Simulation summary

tetragonal tetrachloroplumbane [I$\bar{4}$2m, no. 121], P = 1.5 GPa
functional: rVV10
volume: 27 Å³/atom
lab value: PbCl4 (C2/c) at ambient pressure: volume = 30.40 Å³/atom (150 K, diffraction)